r²SCAN+SOC gives Al1 Ga1 In2 Sc8 (space group Imm2) (biaxial ε∥ = +4.5%, (100) plane) a density of states N(E) averaged over approximately EF ± 0.4 eV of 1.074 states/eV per atom.
DFT-HSE06 gives Cr6InP (space group Pm-3) (on the lattice of Cr6AlP) a Poisson's ratio (Hill) of 0.309, a longitudinal sound velocity vl (polycrystalline) of 7.631 km/s, a transverse acoustic velocity vT in polycrystalline form of 4.009 km/s and a Debye characteristic temperature from elastic data of 598.9 K.
PBEsol+DMFT predicts that Ag1 Au1 Ni2 Sn4 (space group P2/m) has a maximum dynamically screened moment of a d shell in the paramagnetic state of 0.065 μB, a maximum equal-time d-shell moment of 0.960 μB and a mass enhancement m*/m of 1.113.
Stillinger-Weber (force field) predicts that Cd1 Hg1 S1 Te1 (space group R3m) (biaxial ε∥ = +2%, (0001) plane) has a mean atomic volume of 29.8 Å³/atom.
HSE06+D3 gives beta-GaSe (uniaxial strain ε = -1% along [11-20]) a cell parameter a of 3.758 Å, a unit-cell parameter c of 16.46 Å, a ρ_calc of 4.937 g/cc, a mean NN distance of 2.450 Å, a minimum first-shell coordination distance d_min of Se of 2.452 Å and a maximum first-shell Se–neighbour separation r_max of 2.459 Å. In the lab, unstrained GaSe (hexagonal, P63/mmc) shows a density of 5.03 g/cm³. In the lab, unstrained GaSe (β, P63/mmc) shows a = 3.75 Å.
DFT-PBEsol predicts that Li1 O6 Zr3 (space group Cm) has a density of states N(E) averaged over approximately EF ± 0.2 eV of 0.399 states/eV per atom.
rev-vdW-DF2 predicts that Al12 Nb1 Ta3 (space group Im-3m) has a mean atomic volume of 15.9 Å³/atom.
DFT-HSE06 predicts that Ga1 O2 S1 Sb1 (space group P4mm) has an electron effective mass m* of 0.33 m₀.
rVV10 predicts that Ge6 Mn6 Zr1 (space group P6/mmm) (magnetic configuration: parallel) has a mean atomic volume of 14.6 Å³/atom. Measurements on Ge6 Mn6 Zr1 (P6/mmm) find a volume of 14.27 Å³/atom (diffraction).
DFT-HSE06 predicts that Ag3 Cu4 Rh1 (space group P2/m) has a density of states N(E) averaged over approximately EF ± 0.2 eV of 0.344 states/eV per atom.
DFT-r2SCAN predicts that Ag2 As1 Mn2 S6 (space group C2/m) (AFM, alternating (001) planes) has a largest local magnetic moment (spin contribution) of 3.285 μB.
DFT-HSE06 predicts that Nb3 Si1 (space group I-4) has a mean atomic volume of 16.9 Å³/atom. Measurements on Nb3 Si1 (Pm-3m) find a volume of 18.79 Å³/atom (diffraction).